Computed values

At the DFT-PBEsol level, a (110)-oriented slab of PtNiGeSi (about 7 Å thick ({110} on the underlying tetragonal axes), with V for the outermost Ge) shows a total magnetic moment per atom of 0.17 μB/atom. At the DFT-PBEsol level, monoclinic ordered Hf0.5Ti0.5Ge(010) surface (P21/m) (9.5 Å film) shows a vacuum work function of 3.77 eV. At the DFT-PBEsol level, Si on the In site (Si_In) in rhombohedral ordered Sc0.6In0.4N (R-3m) (1 in 6) (remark: doubtful) shows a substitution energy of -0.66 eV. According to DFT-PBE, orthorhombic intermetallic PtSn4(001) surface (Ccce) (9.8 Å film) has a density of electronic states g(E) within roughly 0.2 eV on either side of the Fermi level of 0.529 states/eV per atom. According to DFT-PBE, SrPbZr2O6 (P4mm) has an enthalpy of formation of -2.89 eV per atom. At the DFT-PBE level, a neutral Te vacancy (V_Te) (next to 3 Mo) in trigonal MoWS2Te2 (P3m1) (24-atom cell) shows a calculated E_LUMO − E_HOMO of 0.000 eV. At the DFT (LDA) level, trigonal indium aluminum phosphide InAl2P3 (P3m1) shows a calculated energy band gap of 1.22 eV. At the DFT-r2SCAN level, a neutral Se vacancy (V_Se) (site 2 of 5) in orthorhombic magnesium cadmium zinc selenide MgCdZn3Se5 (Imm2) (30-atom cell) shows an average outward relaxation of the first-neighbor shell around the defect of -0.197 Å and a displacement d_max of the most displaced host atom of 0.876 Å. According to DFT-PBEsol, W2MoC3 (Cm) has an enthalpy of formation of -0.23 eV per atom. According to DFT-PBE, Mn2AgAl (P4/mmm) (remark: not the ground state; doubtful) has a c44 of 70.77 GPa. At the DFT-PBE level, ZnNiTe2 (P-3m1) (remark: doubtful: it includes the strain energy of another functional's geometry) shows an enthalpy of formation of -0.06 eV per atom. At the MACE-MPA-0 (machine-learned potential) level, tetragonal WTe2MoO12 (P4/mmm) shows a GH of 110.7 GPa, a VRH-averaged elastic modulus E of 273.5 GPa, a c11 of 478.4 GPa, a c12 of 33.20 GPa, a c13 of 16.90 GPa and a c33 of 463.2 GPa. At the RPBE level, the (111) surface of NbCd3 (Pm-3m) (12.2 Å film) shows a calculated energy band gap of 0.00 eV. According to PBE+D3(BJ), trigonal NbSSe (P-3m1) has a cell parameter a of 3.365 Å, a c of 12.17 Å, a theoretical density of 5.677 g/cm^3, a mean nearest-neighbour (NN) spacing of 2.503 Å and a mean interlayer d-spacing of 6.085 Å. According to SevenNet-0 (machine-learned potential), a neutral Se vacancy (V_Se) in hexagonal Li2CSe3 (P63/mcm) (36-atom cell, from the pure elements) has an energy of formation of 0.52 eV. At the rVV10 level, a sheet of SnSb2Te4 (R-3m) (2 layers) shows an electron affinity χ of 4.55 eV. According to DFT-PBE, orthorhombic ordered TiGa0.5Al0.5 (Pmmm) has an enthalpy of formation of -0.43 eV per atom. According to DFT-PBEsol, monoclinic tantalum niobium oxide TaNbO5 (P21/m) has a shortest interatomic distance of 1.799 Å. At the DFT-HSE06 level, rhombohedral bismuth ferrite shows a calculated largest eigenvalue gap in the neighborhood of the Fermi level of 3.361 eV, a calculated E_LUMO − E_HOMO of 3.361 eV and a maximum local spin moment of 4.119 μ_B. When BiFeO3 (R3c) is measured, the ordered moment is 3.7 μB (perovskite, for Fe, neutron diffraction). At the SevenNet-0 (machine-learned potential) level, a neutral Tl vacancy in ZnTlGaO4 (R3m) (28-atom cell, from the pure elements) shows an energy of formation of 4.98 eV. According to DFT (LDA), Bi on the Te site (Bi_Te) in hexagonal WHfS2Te2 (P-6m2) (1 in 8) (remark: doubtful: it includes the strain energy of another functional's geometry) has a substitution energy of 1.33 eV. At the PBE+D3(BJ) level, trigonal lanthanum oxide(0001) surface (P-3m1) (5.9 Å film) shows a surface formation energy of 1.05 J m⁻². At the MACE-MPA-0 (machine-learned potential) level, AgCuIn4 (I422) shows a GH of 11.94 GPa, a VRH-averaged elastic modulus E of 33.36 GPa, a c11 of 73.29 GPa, a c12 of 46.91 GPa, a c13 of 41.88 GPa and a c33 of 75.47 GPa. According to DFT (LDA), rhombohedral titanium aluminum oxide TiAlO3 (R3c) (remark: doubtful: it includes the strain energy of another functional's geometry) has a mixing energy relative to Al2O3 and Ti2O3 in the R-3c structure of 157.7 meV atom⁻¹. According to PET-OMat-S (machine-learned potential), CoPtPdNi (P4mm) has an average volume per atom of 13.3 Å³/atom. At the DFT-PBE level, a neutral Mg vacancy in MgAg2Al (Fm-3m) (32-atom cell, from the pure elements) (remark: doubtful) shows an energy of formation of 0.68 eV. According to r2SCAN+D3(BJ), InSbSe3 (R3m) has an enthalpy of formation of -0.48 eV per atom. At the DFT-r2SCAN level, Ni substituting for Fe in KFeSe2 (C2/c) (1 in 8) shows a cell parameter a of 7.343 Å, a lattice parameter b of 11.72 Å, a c of 5.669 Å, a ⟨d⟩ from the doped site to its 4 NNs of 2.320 Å and a change in average atomic volume of -0.662 %. At the DFT-PBE level, hexagonal intermetallic Cu4Zn (P-6m2) (remark: doubtful) shows a density of electronic states g(E) within roughly 0.4 eV on either side of the Fermi level of 0.307 states/eV per atom. According to DFT (LDA), hexagonal Cs6O2ICl (P-6m2) (remark: doubtful: it includes the strain energy of another functional's geometry) has an enthalpy of formation of -1.47 eV per atom. According to DFT-PBEsol, orthorhombic dicobalt phosphide has a cell parameter a of 5.411 Å, a lattice parameter b of 3.469 Å, a c of 6.532 Å, a theoretical density of 8.064 g/cm^3, a mean nearest-neighbour (NN) spacing of 2.164 Å and a P–neighbour distance averaged over the 9 closest atoms of 2.288 Å. In experiments on Co2P (Pnma), a = 5.646, b = 3.513, c = 6.608 Å (diffraction, on the paper's own axes) and the density is 7.55 g/cm³ (theoretical density). At the DFT-PBEsol level, the (001) surface of Ni2Si (Pnma) (10.5 Å film) shows a calculated energy band gap of 0.00 eV. As measured, bulk Ni2Si (Pnma) has a band gap of 0 eV (metallic, no gap).